DFT results

| Compound | Space group | Case | Functional | Remark | Result | experiment |
|---|---|---|---|---|---|---|
| CaP | P-62m | - | LDA | - | atomic volume 22.6 Å³ per atom | - |
| Y4InSe3(100) slab | I4/mmm | 14.5 Å thin film | PET-OMat-S (machine-learned potential) | - | surface energy γ 0.46 J/m^2 | - |
| Mg6InAl | P4/mmm | Sn_Mg defect (next to 4 In and 8 Mg), 1/24 substitution | PBEsol | - | energy of substitution -0.13 eV | - |
| Li2BaSiTe4(100) slab | I-42m | 15.0 Å thin film | HSE06 | - | IP 5.90 eV | - |
| kotulskite (PdTe) | - | Br_Te defect, 1/24 substitution | PBEsol | doubtful | electronic density of states near the Fermi level (within about 0.4 eV) 0.447 states/eV per atom | - |
| Zr2ZnIn | I4/mmm | - | r2SCAN+SOC | doubtful: it includes the strain energy of another functional's geometry | formation energy -0.35 eV/atom | - |
| Cs3MnO3 | P1 | neutral V_O defect (site 3 of 3), 28-site supercell | r2SCAN+rVV10 | - | total magnetization of the cell 0.000 μB; highest spin moment of any atom 3.617 μB | - |
| Ag3In4Sn | P3m1 | Ga_In defect (next to 3 Ag and 9 In), 1/16 substitution | TASK | doubtful | electronic density of states near the Fermi level (within about 0.4 eV) 0.329 states/eV per atom | - |
| Mg2Au4CuSn | R-3m | neutral Mg_Sn defect, relative to the pure elements, supercell of 32 atoms | AM05 | doubtful: it includes the strain energy of another functional's geometry | defect formation energy -0.84 eV | - |
| orthorhombic GdTiO3 | - | - | PBEsol | doubtful | calculated VBM–CBM gap 0.00 eV | - |
| Sr3Ir4Sn4 | I-42m | neutral Sr vacancy, 33-atom cell, from the pure elements | HSE06 | doubtful: it includes the strain energy of another functional's geometry | defect formation energy 2.49 eV | - |
| In8Bi4SeS3 | C222 | - | PBEsol | - | formation energy -0.21 eV/atom | - |
| K2NiF4-type Ca2SiO4 | I4/mmm | Sb substituting for Si, 1 in 5 | r2SCAN | - | calculated largest eigenvalue gap in the neighborhood of the Fermi level 3.166 eV; calculated occupied-unoccupied gap 0.336 eV | - |
| Zr3Ti3GeSi2 | P31m | - | PBEsol | - | electronic density of states near the Fermi level (within about 0.4 eV) 0.776 states/eV per atom | - |
| CaPtAl2 | R3m | - | r2SCAN+D3(BJ) | - | electronic density of states near the Fermi level (within about 0.4 eV) 0.373 states/eV per atom | - |
| Ni3Au2In2 | R-3m | - | r2SCAN | - | atomic volume 15.7 Å³ per atom | - |
| HfTaNbC3 | P4mm | neutral V_Hf defect (site 1 of 2), 48-site supercell | r2SCAN | - | electronic density of states near the Fermi level (within about 0.4 eV) 0.266 states/eV per atom | - |
| Ga2PBi(110) slab | I-42d | 4.2 Å thin film | PET-MAD-S 1.6 (machine-learned potential) | - | surface energy γ 0.43 J/m^2 | - |
| Sr2SnO4 | P42/ncm | Ti substituting for Sn, 1 in 4 | HSE06 | - | calculated largest eigenvalue gap in the neighborhood of the Fermi level 4.928 eV; calculated occupied-unoccupied gap 4.928 eV | undoped Sr2SnO4 (Cmce): optical gap = 4.6 eV (roughly, at an unstated temperature, by optical absorption) |
| CdAl4As4Se | R3m | - | HSE06 | - | calculated VBM–CBM gap 2.24 eV | - |
| Ba2InTaO6 | Fm-3m | - | HSE06 | - | calculated largest eigenvalue gap in the neighborhood of the Fermi level 5.949 eV; calculated occupied-unoccupied gap 5.949 eV | - |
| Cd4HgO5 | C2/m | N substituting for O (next to 6 Cd), 1 in 15 | MACE-MPA-0 (machine-learned potential) | - | energy of substitution 4.33 eV | - |
| Ru2Ni5Ge2Si2 | P3m1 | Mn_Ni defect (next to 1 Ge, 3 Ni, 6 Ru and 4 Si), 1/15 substitution | PBEsol | - | electronic density of states near the Fermi level (within about 0.4 eV) 0.633 states/eV per atom; spin polarization ratio near the Fermi energy -8.93 %; total magnetization of the cell 3.294 μB; highest spin moment of any atom 2.416 μB | - |
| Cu2CdSnTe4 | I-42m | S_Te defect, dopant: S, 25% | revPBE0 | doubtful | calculated largest eigenvalue gap in the neighborhood of the Fermi level 1.350 eV | - |